formula; symmetry; system; functional; remark; result; measured
B2 RbBr; -; (110)-oriented surface, 11.5 Å thick; PBEsol; -; E_surf 0.17 J m⁻²; -
Mg₂Zn₂S₃Se; P3m1; (112̄0)-oriented surface, 5.9 Å thick; PBEsol; -; E_vac − E_CBM 3.30 eV; -
Sn₃PtS₇Se; R3m; neutral sulfur vacancy (site 3 of 3), relative to the pure elements, supercell of 24 atoms; PBEsol; -; energy of formation 1.92 eV; -
La₂Ti₂O₇ pyrochlore; -; neutral interstitial lithium atom, relative to the pure elements, supercell of 44 atoms; r²SCAN; -; energy of formation 0.28 eV; -
MgCu2O3; Pmmn; (100) surface, 8.1 Å film; PW91; -; largest single-site spin moment (m_max) 0.007 μB; -
TaNbW₁₂; Cmmm; -; LDA (VWN); -; DOS within ~0.4 eV of E_F 0.435 states/eV per atom; -
InAlO₃; Cm; -; HSE06@PBE; -; calculated energy band gap 3.45 eV; -
Mo₂SSe₃; P3m1; neutral molybdenum vacancy (next to 3 S and 3 Se), 24-atom supercell; HSE03; doubtful: the moment doesn't fit the electron count, so bands are partly filled on this k-mesh; "calculated E_LUMO − E_HOMO 0.000 eV; net spin magnetisation per cell 1.5 μB; largest single-site spin moment (m_max) 0.286 μB"; -
In₃GaTe₄; Pm; two-dimensional structure, 2-layer stack; r2SCAN+D3(BJ); -; cleaving energy 0.25 J m⁻²; -
sinoite (Si₂N₂O); -; (010)-oriented surface, 11.1 Å thick; HSE06@PBE; -; ionization energy 7.52 eV; -
3C-SiC; -; (110)-oriented surface, H-capped slab of thickness 15.5 Å; LDA; -; ionization energy 5.03 eV; -
ZrTiO₄; P2/c; (001)-oriented surface, 10.2 Å thick; PBE; -; calculated energy band gap 2.31 eV; bulk ZrTiO4 (alloy, Pbcn): band gap = 3.65 eV (diffuse reflectance at room temperature)
Cs2SnI6; Fm-3m; -; PBE0@PBE; -; calculated energy band gap 1.70 eV; -
TiMoS₂Se₂; P3m1; -; GFN1-xTB (tight binding); doubtful: it relaxed to a cell whose proportions differ from the given one's by over 8%; DOS within ~0.4 eV of E_F 0.522 states/eV per atom; -
Sr₂MgWO₆; I4/m; (100)-oriented surface, 5.6 Å thick; PET-OMAD-S+D3(BJ) (machine-learned potential); -; E_surf 1.56 J m⁻²; -
ZrSnGeSiO₈; Pm; -; PBEsol; -; "m_h* (harmonic average over directions) 1.661 mₑ; G_VRH 111.8 GPa; VRH-averaged elastic modulus E 287.3 GPa; Γ-point frequency of the computational cell's topmost phonon branch 846.5 cm^-1; ν_H 0.285; polycrystalline longitudinal elastic wave velocity v_l 8.034 km/s"; -
rock-salt ScBi; -; (001)-oriented surface, 14.9 Å thick; LDA; doubtful: it includes the strain energy of another functional's geometry; E_surf 0.67 J m⁻²; -
HfSSe; P3m1; two-dimensional structure, 2-layer stack; rVV10; -; E_vac − E_CBM 5.12 eV; -
BiTaSe4; Cm; sheet, 1 layer; PBE+D3(BJ); -; heat of formation -0.30 eV atom⁻¹; -
Si3Ge5; P-43m; -; PBE; -; V/N 22.6 Å^3/atom; -
Ag₃Sb; Pmmn; (100)-oriented surface, 12.0 Å thick; PBE+D3(BJ); -; work function 4.42 eV; -
TaMoS₄; P6̄m2; phosphorus substituting for sulfur (next to 3 Mo), substitution level 1/16; LDA; doubtful: it includes the strain energy of another functional's geometry; substitutional energy 1.88 eV; -
CuZnAl₄; I422; silver substituting for copper, substitution level 1/4; RPBE; doubtful: it includes the strain energy of another functional's geometry; substitutional energy 0.60 eV; -
In6As5Sb; Pm; Cd substituting for In (site 3 of 6), 8.33% Cd; PBE+rVV10L; -; calculated E_LUMO − E_HOMO 0.000 eV; -
MnCoPdNi; Pmm2; (110)-oriented surface, 4.2 Å thick; PBE; -; net magnetization 1.67 Bohr magnetons per atom; -
Bi2Te3-type In₂Te₃; -; (112̄0)-oriented surface, 8.6 Å thick; PBE; doubtful: the gap is so narrow that the bands may be crossed or inverted; calculated minimum direct band gap 0.110 eV; bulk In2Te3 (F-43m): smallest direct gap = 1.14 eV (298 K)
wolframite-type ScTaO4; P2/c; -; mBJ; -; calculated energy band gap 5.22 eV; -
BeZn₂S₂Se; Imm2; -; PBEsol; -; calculated minimum direct band gap 2.551 eV; -
orthorhombic LaTaO₄; -; (010)-oriented surface, 15.0 Å thick; SevenNet-0 (machine-learned potential); -; E_surf 0.74 J m⁻²; -
Mg₄PdZn; C2/m; (100)-oriented surface, 15.2 Å thick; PBE; -; E_surf 0.71 J m⁻²; -
NiIr; P4/mmm; (110) surface, 3.8 Å film; PBE; -; work function 5.31 eV; -
WMoS₂Se₂; Cm; two-dimensional structure, 3-layer stack; r2SCAN+D3(BJ); doubtful; conduction-band effective mass 0.48 mₑ; -